With DFT (PBEsol), we obtain for InAl₂ [I4/mmm] (at p = 12 GPa) a unit-cell parameter a of 2.900 Å, a c of 12.04 Å, a calculated density of 5.537 g/cc, an average distance from each atom to its closest neighbor of 2.766 Å, a distance from indium to the closest atom in its first coordination shell of 2.900 Å and a longest center-to-vertex distance in the In coordination polyhedron of 2.959 Å. With DFT (PBEsol), we obtain for Pt₂AuAg [P2/m] ((001)-plane biaxial strain: +0.75%) a unit-cell parameter a of 4.869 Å, a lattice constant b of 2.806 Å, a c of 4.923 Å, a calculated density of 18.19 g/cc, an average distance from each atom to its closest neighbor of 2.806 Å and a distance from gold to the closest atom in its first coordination shell of 2.806 Å. With DFT (PBE), we obtain for Ti2Nb5 [C2/m] (-2% biaxial strain in the (001) plane) a unit-cell parameter a of 18.62 Å, a lattice constant b of 4.540 Å, a c of 2.921 Å, a calculated density of 7.568 g/cc, an average distance from each atom to its closest neighbor of 2.776 Å and a distance from niobium to the closest atom in its first coordination shell of 2.743 Å. Calculations on Hg11Ga4P4Cl16 [C2/m] with DFT-LDA yield a unit-cell parameter a of 12.65 Å, a lattice constant b of 7.001 Å, a c of 21.76 Å, a calculated density of 5.497 g/cc, an average distance from each atom to its closest neighbor of 2.259 Å and an interaxial angle β in the conventional cell of 94.94 deg. As measured, Hg11Ga4P4Cl16 (C2/m) has a = 12.762, b = 7.353, c = 22.04 Å (293 K, X-ray diffraction, on the paper's own axes). With DFT (PBE), we obtain for Hf2Zr3Se10 [C2/m] (-0.75% uniaxial strain along [010]) a unit-cell parameter a of 12.72 Å, a lattice constant b of 4.965 Å, a c of 12.10 Å, a calculated density of 7.046 g/cc, an average distance from each atom to its closest neighbor of 2.691 Å and a distance from hafnium to the closest atom in its first coordination shell of 2.650 Å. With r2SCAN+D3(BJ), we obtain for MoReSe₄ [P-6m2] (at p = 3 GPa) a unit-cell parameter a of 3.282 Å, a c of 12.40 Å, a calculated density of 8.584 g/cc, an average distance from each atom to its closest neighbor of 2.509 Å, a distance from molybdenum to the closest atom in its first coordination shell of 2.518 Å and a longest center-to-vertex distance in the Mo coordination polyhedron of 2.518 Å. Calculations on AgIn [P4/mmm] ((001)-plane biaxial strain: +2.4%) with DFT-LDA yield a unit-cell parameter a of 3.113 Å, a c of 4.008 Å, a calculated density of 9.521 g/cc, an average distance from each atom to its closest neighbor of 2.977 Å, a distance from indium to the closest atom in its first coordination shell of 2.977 Å and a longest center-to-vertex distance in the In coordination polyhedron of 3.113 Å. Calculations on AlH₃ [Pnnm] (under uniaxial strain of +1% in the [100] direction) with DFT (PBEsol) yield a unit-cell parameter a of 5.474 Å, a lattice constant b of 7.315 Å, a c of 5.743 Å, a calculated density of 1.300 g/cc, an average distance from each atom to its closest neighbor of 1.717 Å and a distance from hydrogen to the closest atom in its first coordination shell of 1.701 Å. As measured, AlH3 (Pnnm) has a = 5.381, b = 7.356, c = 5.775 Å (synchrotron X-ray powder diffraction, on the paper's own axes). As measured, unstrained AlH3 (R-3c) has a density of 1.42 g/cm³. Calculations on rhombohedral BaTiO₃ (under uniaxial strain of -1.5% in the [0001] direction) with DFT (PBEsol) yield a unit-cell parameter a of 5.660 Å, a c of 6.840 Å, a calculated density of 6.121 g/cc, an average distance from each atom to its closest neighbor of 2.063 Å, a distance from oxygen to the closest atom in its first coordination shell of 1.890 Å and a longest center-to-vertex distance in the O coordination polyhedron of 1.890 Å. Experimentally, unstrained BaTiO3 (R3m) has a = 5.654, c = 6.954 Å (diffraction). Experimentally, unstrained BaTiO3 (phase not stated) has a density of 6.02 g/cm³ (with 0.45 wt% Fe2O3). With DFT (PBEsol), we obtain for half-Heusler ErAuSn [F-43m] a unit-cell parameter a of 6.658 Å, a calculated density of 10.87 g/cc and an average distance from each atom to its closest neighbor of 2.883 Å. As measured, it has a = 6.606 Å (MgAgAs type, X-ray powder diffraction). With DFT (PBEsol), we obtain for ordered Sn₀.₅Ge₀.₂₅Si₀.₂₅O₂ [Cmm2] a unit-cell parameter a of 6.407 Å, a lattice constant b of 6.422 Å, a c of 6.027 Å, a calculated density of 6.241 g/cc, an average distance from each atom to its closest neighbor of 1.874 Å and a distance from silicon to the closest atom in its first coordination shell of 1.803 Å. Calculations on HfPtS₄ [P2/m] (under uniaxial strain of -1.5% in the [100] direction) with PBE+D3(BJ) yield a unit-cell parameter a of 5.549 Å, a lattice constant b of 3.595 Å, a c of 5.876 Å, a calculated density of 7.115 g/cc, an average distance from each atom to its closest neighbor of 2.441 Å and a distance from platinum to the closest atom in its first coordination shell of 2.414 Å. Calculations on Ta5NbRu6 [C2/m] (at 4 GPa) with r2SCAN meta-GGA yield a unit-cell parameter a of 12.88 Å, a lattice constant b of 4.294 Å, a c of 8.019 Å, a calculated density of 14.22 g/cc, an average distance from each atom to its closest neighbor of 2.691 Å and a distance from ruthenium to the closest atom in its first coordination shell of 2.646 Å. Calculations on MnNiAs [Pnma] with DFT (PBE) yield a unit-cell parameter a of 6.047 Å, a lattice constant b of 3.801 Å and a c of 7.011 Å. Calculations on ordered Mg₀.₁₂₅Zn₀.₈₇₅Te [Pm] (under uniaxial strain of +0.8% in the [100] direction) with DFT (PBEsol) yield a unit-cell parameter a of 7.532 Å, a lattice constant b of 4.297 Å, a c of 14.19 Å, a calculated density of 5.435 g/cc, an average distance from each atom to its closest neighbor of 2.638 Å and a distance from magnesium to the closest atom in its first coordination shell of 2.730 Å. Calculations on ordered Sc₀.₅In₀.₂₅Al₀.₂₅N [Pmmm] ((001)-plane biaxial strain: +0.75%) with DFT (PBE) yield a unit-cell parameter a of 3.153 Å, a lattice constant b of 4.546 Å, a c of 6.313 Å, a calculated density of 5.280 g/cc, an average distance from each atom to its closest neighbor of 2.179 Å and a distance from nitrogen to the closest atom in its first coordination shell of 2.102 Å. Calculations on ordered Hf₀.₇₅Zr₀.₂₅O₂ [Pmm2] with DFT (PBEsol) yield a unit-cell parameter a of 3.561 Å, a lattice constant b of 7.121 Å, a c of 5.142 Å, a calculated density of 9.611 g/cc, an average distance from each atom to its closest neighbor of 2.061 Å and a distance from oxygen to the closest atom in its first coordination shell of 2.056 Å. With DFT (PBEsol), we obtain for WP [P-6m2] a unit-cell parameter a of 3.210 Å, a c of 3.193 Å, a calculated density of 12.52 g/cc, an average distance from each atom to its closest neighbor of 2.446 Å and a minimum W–neighbor distance d_min of 2.446 Å. As measured, WP (MnP-type, Pnma) has a density of 12.3 g/cm³. Calculations on Lu₂Sc₂Si₃ [P-6m2] (at p = 6 GPa) with DFT (PBEsol) yield a unit-cell parameter a of 4.384 Å, a c of 9.532 Å, a calculated density of 5.486 g/cc and an average distance from each atom to its closest neighbor of 2.557 Å. With DFT (PBE), we obtain for InGa₂P₃ [R3] (at p = 3 GPa) a unit-cell parameter a of 6.814 Å, a c of 19.47 Å, a calculated density of 4.418 g/cc, an average distance from each atom to its closest neighbor of 2.382 Å, a distance from gallium to the closest atom in its first coordination shell of 2.330 Å and a longest center-to-vertex distance in the Ga coordination polyhedron of 2.407 Å. Calculations on ordered Hf₀.₂₅Ti₀.₇₅O₂ [Cmmm] with DFT (PBEsol) yield a unit-cell parameter a of 6.551 Å, a lattice constant b of 6.592 Å, a c of 6.026 Å, a calculated density of 5.744 g/cc, an average distance from each atom to its closest neighbor of 1.959 Å and a distance from titanium to the closest atom in its first coordination shell of 1.938 Å. With DFT (PBE), we obtain for Cs2TiGe3O9 [P63/m] a unit-cell parameter a of 7.318 Å, a c of 10.55 Å, a calculated density of 4.586 g/cc, an average distance from each atom to its closest neighbor of 1.959 Å, a distance from oxygen to the closest atom in its first coordination shell of 1.743 Å and a longest center-to-vertex distance in the O coordination polyhedron of 1.822 Å. As measured, it has a = 7.191, c = 10.36 Å (diffraction). With r2SCAN meta-GGA, we obtain for Ta5Ge3 [I4/mcm] (+1% biaxial strain in the (001) plane) a unit-cell parameter a of 6.697 Å, a c of 11.93 Å, a calculated density of 13.93 g/cc, an average distance from each atom to its closest neighbor of 2.644 Å, a distance from tantalum to the closest atom in its first coordination shell of 2.601 Å and a longest center-to-vertex distance in the Ta coordination polyhedron of 3.151 Å. In experiments on unstrained Ta5Ge3 (α, I4/mcm), a = 6.599, c = 12.01 Å. Calculations on RuNi₃Ge₃Si [Pm] ((001)-plane biaxial strain: -1.2%) with DFT (PBEsol) yield a unit-cell parameter a of 5.475 Å, a lattice constant b of 3.104 Å, a c of 6.133 Å, a calculated density of 8.334 g/cc, an average distance from each atom to its closest neighbor of 2.337 Å and a distance from nickel to the closest atom in its first coordination shell of 2.265 Å.